Within DFT-PBEsol, trigonal NaLiNi₄O₆ (space group P3̄m1, trigonal) is found to have a magnetization M of 0.5 μ_B/atom.
trigonal ordered Cd₀.₅Zn₀.₅O (space group P3m1, trigonal) (+2.4% biaxial strain in the (0001) plane, other dimensions held) was studied in DFT-PBEsol, where its ⟨dNN⟩ equals 2.043 Å, its min. Zn–1NN distance equals 1.961 Å and its longest Zn–neighbour distance in the first coordination sphere equals 2.072 Å.
Within DFT-PBEsol, MnCoPt3Pd3 (space group P-4m2) is found to have a magnetization M of 0.9 μ_B/atom.
Y2ScAlN4 (space group I4/mmm) was studied in DFT-PBE, where its ΔEf equals -1.3 eV/atom.
rhombohedral ordered In₀.₅Ga₁.₅O₃ (space group R3, rhombohedral) (+2.4% biaxial strain in the (0001) plane, other dimensions held) was studied in PET-OMat-S (machine-learned potential), where its strain energy Es equals 16.90 meV/atom and its average of the two in-plane principal stresses (tension taken as positive) equals 9.872 GPa.
trigonal InGaSbCl (space group P3m1, trigonal) (at 3 GPa) was studied in vdW-DF-C09, where its average DOS within approximately ±0.2 eV of the Fermi level equals 0.342 states/eV per atom.
Within SevenNet-l3i5 (machine-learned potential), PbTaNb2O6 (space group Amm2) is found to have a ΔEf of -1.9 eV/atom.
rhombohedral BiMn₂ScO₆ (space group R3, rhombohedral) (-1.6% biaxial strain in the (0001) plane) was studied in DFT-PBE, where its strain perpendicular to the (0001) plane equals 1.893 %.
Within PET-OMat-S (machine-learned potential), orthorhombic YScAlN₃ (space group Imm2, orthorhombic) (-1% biaxial strain in the (010) plane) is found to have a volume per atom of 12 Å³ per atom.
monoclinic InBNSb (space group Cm, monoclinic) was studied in PBE+D3(BJ), where its volume per atom equals 18 Å³ per atom.
Within optB88-vdW, Heusler TaRu₂Al is found to have a modulus of rigidity (Hill average) of 129.0 GPa, an aggregate Young's modulus Y (VRH) of 328.8 GPa, a stiffness matrix element C11 of 428.0 GPa, a stiffness matrix element C12 of 150.8 GPa, a stiffness matrix element C44 of 122.9 GPa and a ν_VRH of 0.275.
orthorhombic SrPbZrRuO₆ (space group Pmmm, orthorhombic) was studied in DFT-PBEsol, where its average DOS within approximately ±0.2 eV of the Fermi level equals 0.452 states/eV per atom.
InGaS3 (space group C2/m) was studied in DFT-PBEsol, where its volume per atom equals 21 Å³ per atom.
Within EAM (force field), trigonal CoCuAl (space group P3m1, trigonal) (remark: doubtful: it relaxed to a cell whose proportions differ from the given one's by over 8%) is found to have a modulus of rigidity (Hill average) of 30.17 GPa, an aggregate Young's modulus Y (VRH) of 80.70 GPa, a stiffness matrix element C11 of 133.7 GPa, a stiffness matrix element C12 of 60.78 GPa, a stiffness matrix element C13 of 49.35 GPa and a stiffness matrix element C33 of 159.0 GPa.
Within MACE-MPA-0 (machine-learned potential), trigonal RuNiCo (space group P3m1, trigonal) is found to have a bulk modulus B of 228 GPa.
When PbS0.5Se0.5 (alloy, Fm-3m) is measured, the band gap is 0.33 eV (300 K). Within DFT-HSE06, rhombohedral ordered PbS₀.₅Se₀.₅ (space group R3̄m, rhombohedral) is found to have a calculated min. direct gap of 0.730 eV.
Within DFT-PBEsol, Li6CoMnN4 (space group I222) (+0.75% biaxial strain in the (001) plane) (remark: doubtful) is found to have a longest Li–neighbour distance in the first coordination sphere of 2.440 Å and a strain perpendicular to the (001) plane of -0.116 %.
In experiments on Ga0.25Al0.75N (alloy, wurtzite, P63mc), the band gap is 5.25 eV (film, 300 K, deep-UV photoluminescence). Within DFT-r2SCAN, monoclinic ordered Ga₀.₂₅Al₀.₇₅N (space group Pm, monoclinic) (+1.2% shear strain between [100] and [010]) is found to have a calculated electronic band gap of 4.1 eV.
Within rSCAN, trigonal TiMoCN (space group P3m1, trigonal) (remark: doubtful: it includes the strain energy of another functional's geometry) is found to have a ΔEf of -0.7 eV/atom.
CaCO3 (space group Pnma) (+0.8% biaxial strain in the (001) plane) was studied in DFT-PBEsol (remark: doubtful), where its hole effective mass (harmonic mean over directions) equals 2.613 m_0.
Within PET-OMAD-S (machine-learned potential), TiWAl6 (space group P4/mmm) (-0.8% biaxial strain in the (001) plane) (remark: without LO-TO splitting) is found to have a highest-frequency Γ mode without LO–TO splitting of 376 cm⁻¹.
Within PBE+U, orthorhombic Gd₃Ru₈C₆ (space group Fmmm, orthorhombic) is found to have a volume per atom of 13 Å³ per atom.
InGaPAs (space group P3m1) was studied in PET-OMAD-S (machine-learned potential), where its lowest q = 0 optical phonon frequency ν_opt (minus sign if imaginary) equals 48.21 cm⁻¹.
Within DFT-PBE, monoclinic WTi₂VO₈ (space group C2/m, monoclinic) (-0.5% biaxial strain in the (010) plane) is found to have an a of 9.350 Å, a cell parameter along the b axis of 5.955 Å, a lattice parameter c of 4.675 Å, a volumetric mass density of 5.851 g/cc, a ⟨dNN⟩ of 1.956 Å and a min. O–1NN distance of 1.939 Å.
monoclinic ordered Ge₀.₂₅Si₀.₇₅O₂ (space group C2/m, monoclinic) (+1.5% biaxial strain in the (100) plane, other dimensions held) was studied in DFT (LDA), where its hole effective mass (harmonic mean over directions) equals 1.281 m_0.
monoclinic ordered Zr₀.₂₅Ti₀.₇₅O₂ (space group Pm, monoclinic) was studied in DFT-HSE06, where its calculated min. direct gap equals 4.770 eV.
Within DFT-PBEsol, Ba2ScTaO6 (space group P4/mmm) (remark: doubtful) is found to have an average electronic part of the relative permittivity of 5.165 and a polarization-averaged long-wavelength refractive index of 2.273.
Within DFT-PBEsol, hexagonal CdIn₂SnO₆ (space group P6̄m2, hexagonal) is found to have an a of 3.567 Å, a lattice parameter c of 12.53 Å, a volumetric mass density of 6.700 g/cc and a ⟨dNN⟩ of 2.078 Å.
As measured, unstrained LaLuO3 (perovskite, Pnma) has a static permittivity of 22 (single crystal). Within DFT-PBEsol, trigonal LaLuO₃ (space group P3m1, trigonal) (+1% biaxial strain in the (0001) plane) is found to have a static k value of 22.
Within DFT-PBEsol, monoclinic MgZnGe₂O₄ (space group Cm, monoclinic) is found to have a ΔEf of -1.5 eV/atom.
A 2D sheet of HfSeO (+1% biaxial strain in its plane) was studied in HSE06@PBE (remark: doubtful), where its valence band maximum below the vacuum level equals 4.0 eV.
Within DFT-PBEsol, cubic Ti₃Ag (space group Pm3̄m, cubic) (+2% biaxial strain in the (001) plane, other dimensions held) (remark: doubtful: differences from other cells or methods may come from unequal k-meshes, smearings or other settings) is found to have a magnetization M of 0.0 μ_B/atom.